First-principles data

Ce3Ga (space group Pm-3m), at 0.5 GPa
functional: DFT (LDA)
remark: without LO-TO splitting
highest zone-center phonon: 147 cm-1

Fe6PtNi (space group P4/mmm), -0.5% uniaxial strain along [100]
functional: DFT-PBEsol
magnetic moment: 2.11 μB/atom

AlB3Sb4 (space group C2/m, monoclinic)
functional: r2SCAN+D3(BJ)
density of states within about 0.4 eV of the Fermi level: 0.216 states/eV per atom

AlAsB3N3 (space group Pmm2, orthorhombic), in the unit cell of AlB3N3P
functional: TPSS
computed band gap: 0.69 eV

Na2TaNbO6 (space group R3)
functional: DFT-PBEsol
computed band gap: 2.60 eV

K2Ni2O7Si2 (space group P-31m, trigonal)
functional: DFT-r2SCAN
magnetic moment: 0.00 μB/atom

CdS4Sc2 (space group I-4, tetragonal)
functional: PET-MAD-S 1.6 (machine-learned potential)
bulk modulus: 27 GPa

Ca3In (space group Fm-3m, cubic), -2% (001) biaxial strain
functional: DFT-r2SCAN
computed band gap: 0.00 eV

NTa (space group P63/mmc, hexagonal), -1.5% (11-20) biaxial strain
functional: DFT-PBE
density of states within about 0.2 eV of the Fermi level: 0.166 states/eV per atom
mean Fermi velocity: 4.519 10⁵ m/s
energy relative to the unstrained cell: 10.50 meV/atom
mean in-plane stress, positive in tension: -10.68 GPa

BaNb2O6Pb (space group P4/mmm, tetragonal), P4/mmm ordered phase, 67% dissimilar pairs
functional: DFT-r2SCAN
volume: 13.6 Å³/atom

BrHg (space group I4/mmm, tetragonal)
functional: rev-vdW-DF2
volume: 30.6 Å³/atom
experimental value: volume = 30.00 Å³/atom (diffraction)

Cr2Fe2C (space group P4/mmm)
functional: DFT (LDA)
remark: doubtful: it includes the strain energy of another functional's geometry
formation energy: 0.17 eV/atom

P2Zn3 (space group Pn-3m, cubic)
functional: DFT (LDA)
remark: doubtful
density of states within about 0.2 eV of the Fermi level: 0.140 states/eV per atom

Ta2VMn (space group P2/m), +2% biaxial strain in the (001) plane
functional: revPBE
density of states within about 0.2 eV of the Fermi level: 0.996 states/eV per atom
mean Fermi velocity: 3.651 10⁵ m/s

GaP
functional: DFT-PBEsol
lattice constant a: 5.437 Å
density: 4.162 g/cm³
mean distance to the nearest neighbour: 2.354 Å
experimental value: a = 5.451 Å (cubic, 300 K), density = 4130 kg/m³ (cubic -43m)

CuPtTi2 (space group P4/mmm, tetragonal)
functional: RPBE
formation energy: -0.45 eV/atom

Pd2Pt (space group I4/mmm, tetragonal), under uniaxial strain of +2% in the [100] direction, other dimensions fixed
functional: EAM (force field)
energy relative to the unstrained cell: 5.878 meV/atom
uniaxial stress, positive in tension: 6.097 GPa

CoMn (space group P-6m2, hexagonal), -3% uniaxial deformation along [0001]
functional: DFT (LDA)
volume: 9.6 Å³/atom

Al3AsSb2 (space group I-4m2, tetragonal)
functional: PET-MAD-S 1.6 (machine-learned potential)
remark: without LO-TO splitting
highest zone-center phonon: 350 cm-1

1T-S2Sn, -2.4% (0001) biaxial strain
functional: PBE+D3(BJ)
computed band gap: 1.34 eV
experimental value: unstrained S2Sn (CdI2 type, berndtite, P-3m1): band gap = 2.2 eV

LiDy4FeCd2 (space group R-3m)
functional: DFT-PBEsol
volume: 23.5 Å³/atom

w-BN (space group P63mc, hexagonal), -1.5% uniaxial deformation along [0001]
functional: DFT (LDA)
computed band gap: 4.99 eV
experimental value: unstrained BN (phase not stated): band gap = 6.4 eV (300 K, indirect)

GeN4SiSn (space group Pm, monoclinic), -1% (001) biaxial strain
functional: DFT-PBE
lattice constant a: 8.123 Å
lattice constant b: 3.114 Å
lattice constant c: 8.295 Å
density: 4.969 g/cm³
mean distance to the nearest neighbour: 1.822 Å
shortest distance from Sn to its first shell of neighbours: 1.991 Å

zinc-blende BP
functional: rVV10
formation energy: -0.43 eV/atom
experimental value: formation enthalpy = -115.5 kJ/mol (cubic, 298 K)